DFT results

EuPdGe₃ in I4mm
functional: N12
mean atomic volume: 19 Å3/atom

MgCdPb₂Sb₄ in I-4
functional: HSEsol+SOC
calculated electronic band gap: 0.0 eV

GaWCN in P3m1
functional: PET-OMat-S (machine-learned potential)
minimum optical phonon frequency ω_min at the Γ point (imaginary modes negative): 82.98 cm^-1

Hf2Sb in Fmmm
functional: HSE
mean atomic volume: 22 Å3/atom

smithsonite (ZnCO3) in R-3c
functional: PET-MAD-S 1.6 (machine-learned potential)
mean atomic volume: 9 Å3/atom
measured: volume = 9.39 Å³/atom (diffraction)

chalcopyrite CdGeP₂, biaxially strained by -1% in the (110) plane
functional: r²SCAN
E_strain: 2.020 meV per atom
average in-plane normal stress (+ tensile, − compressive): -1.453 GPa

ZrSc₂Pt₃Pd₃In₃ in Imm2
functional: HISS
calculated electronic band gap: 0.0 eV

ZnCdOS in Cc
functional: r²SCAN
CBM effective mass: 0.14 m_0

LiScCl₄ in P2/m
functional: rVV10
remark: without LO-TO splitting
maximum zone-center phonon frequency (no LO-TO splitting): 366 cm^-1

Zr3CuZn2 in P4/mmm, on the lattice of Ti3CuZn2
functional: r²SCAN
DOS near EF (about ±0.2 eV): 0.724 states/eV per atom

TiSi₄C₅ in I-4
functional: PET-OMAD-S+D3(BJ) (machine-learned potential)
elastic stiffness coefficient c44: 135.4 GPa
isotropic Poisson ratio (VRH): 0.275
polycrystalline longitudinal sound velocity: 10.13 km s⁻¹
transverse acoustic velocity vT in polycrystalline form: 5.643 km s⁻¹
Debye temperature from elastic constants: 848.9 K

HfMo₃ in P4/mmm
functional: r²SCAN
mean atomic volume: 17 Å3/atom